Compound & Space group & System & Theory & Remark & Result & experimental value \\
\hline
BaAl2SnO6 & R32 & - & HSE06@PBE & - & calculated lowest direct band-gap energy E$_{dir}$ 1.690 eV & - \\
Mg$_{2}$HgZnSe$_{4}$ (magnesium mercury zinc selenide) & P4mm & - & MACE-MPA-0 (machine-learned potential) & doubtful: it relaxed to a cell whose proportions differ from the given one's by over 8% & wavenumber of the lowest-lying optical phonon at the Brillouin zone centre (negative if imaginary) -47.53 cm-1 & - \\
Hf$_{2}$ZrNbO$_{8}$ (hafnium zirconium niobium oxide) & Pmm2 & uniaxial strain ε = +2.4% along [001] & PBEsol & - & calculated bandgap energy 0.00 eV & - \\
TaReSe4 & - & sheet & LDA & - & VBM depth below vacuum 5.49 eV & - \\
Cd3SSeTe & P3m1, no. 156 & - & PET-OMat-S+D3(BJ) (machine-learned potential) & - & wavenumber of the lowest-lying optical phonon at the Brillouin zone centre (negative if imaginary) 19.41 cm-1 & - \\
hexagonal tungsten carbide & - & - & LDA & - & ρ$_{calc}$ 15.94 g/cm3; average nearest-neighbor distance ⟨d$_{NN}$⟩ 2.185 angstrom; a-axis lattice constant 2.891 angstrom; c 2.819 angstrom; mean C-site bond distance (CN = 6) 2.185 angstrom & density = 15.7 g/cm³ (simple hexagonal), a = 2.91, c = 2.84 Å (hexagonal) \\
SrZn$_{2}$Ge$_{2}$ (strontium zinc germanide) & I4/mmm & - & r2SCAN+D3(BJ) & - & mean density of states in a window of roughly ±0.2 eV centred on E$_{F}$ 0.178 states/eV per atom & - \\
Pd$_{4}$GeSi & C2/m & under 6 GPa pressure & PBEsol & - & a-axis lattice constant 7.079 angstrom; lattice constant b 3.900 angstrom; c 7.113 angstrom; ρ$_{calc}$ 9.645 g/cm3; average nearest-neighbor distance ⟨d$_{NN}$⟩ 2.421 angstrom; mean Pd-site bond distance (CN = 10) 2.680 angstrom & - \\
GaScO3 & Cm & - & PBEsol & - & E$_{form}$ -2.70 eV per atom & - \\
Li$_{2}$PbNP & P4/mmm & - & PBE & - & a-axis lattice constant 4.065 angstrom; c 4.717 angstrom; ρ$_{calc}$ 5.668 g/cm3; average nearest-neighbor distance ⟨d$_{NN}$⟩ 2.266 angstrom & - \\
orthorhombic palladium disulfide & - & - & SCAN & doubtful & mean density of states in a window of roughly ±0.4 eV centred on E$_{F}$ 0.111 states/eV per atom & - \\
Sr$_{3}$HfZr$_{2}$O$_{9}$ (strontium hafnium zirconium oxide) & P4/mmm & uniaxial strain ε = -1% along [001] & HSE06@PBE & - & calculated bandgap energy 5.24 eV & - \\
AsVSe$_{2}$Te$_{2}$ & P2/m & with the lattice vectors of SbVSe$_{2}$Te$_{2}$ & PBE+D3(BJ) & - & average nearest-neighbor distance ⟨d$_{NN}$⟩ 2.595 angstrom; mean As-site bond distance (CN = 6) 2.745 angstrom & - \\
wurtzite magnesium oxide & P6$_{3}$mc & +2.25% biaxial strain parallel to (0001) & rigid-ion Morse (force field) & doubtful: it relaxed to a cell whose proportions differ from the given one's by over 8% & cell volume per atom 10.8 Å³ per atom & unstrained MgO (Fm-3m): volume = 9.35 Å³/atom (300 K, diffraction) \\
WMo$_{3}$Te$_{8}$ (tungsten molybdenum telluride) & Pmm2 & +1.6% biaxial strain parallel to (010) & LDA & - & calculated bandgap energy 0.65 eV & - \\
Sn$_{2}$GeSiO$_{8}$ & Pmmm & shear strain of +4.5% between the [010] and [100] directions & BLYP & - & strain energy E$_{s}$ 7.503 meV atom⁻¹; shear stress 4.629 GPa & - \\
Mn$_{2}$Rh$_{2}$SbIn$_{3}$ & Pm & with the lattice vectors of Mn$_{2}$Rh$_{2}$SbBi$_{3}$ & PBE & - & average nearest-neighbor distance ⟨d$_{NN}$⟩ 2.720 angstrom; mean In-site bond distance (CN = 6) 2.872 angstrom & - \\
Ni$_{3}$Sn$_{2}$Bi$_{2}$ intermetallic & Cm & uniaxial [100] strain of +3%, laterally clamped & PBEsol & - & average nearest-neighbor distance ⟨d$_{NN}$⟩ 2.644 angstrom; shortest Ni–neighbor distance in the first coordination shell 2.551 angstrom; maximum first-shell bond length around nickel 2.953 angstrom & - \\
NbMoCN & P3m1 & - & rSCAN & - & calculated bandgap energy 0.00 eV & - \\
V$_{2}$SSe$_{3}$ & - & ultrathin sheet & PBE & - & net magnetic moment μ 0.31 μB/atom & - \\
Mo$_{3}$Ni intermetallic & Pm$\bar{3}$m & - & PET-OMat-S (machine-learned potential) & - & wavenumber of the lowest-lying optical phonon at the Brillouin zone centre (negative if imaginary) 164.8 cm-1 & - \\
Si$_{9}$Ge$_{3}$N$_{16}$ & P1 & -0.5% biaxial strain parallel to (100) & PBE & - & strain energy E$_{s}$ 0.749 meV atom⁻¹; average in-plane stress (tensile positive) -2.167 GPa & - \\
ScTaO4 & Cmc21 & - & SevenNet-l3i5 (machine-learned potential) & without LO-TO splitting & top zone-centre optical mode 957 cm-1 & - \\
rock-salt sodium iodide & - & - & PBEsol+SOC & - & directional harmonic mean hole mass ⟨1/m$_{h}$*⟩⁻¹ 0.653 m₀ & - \\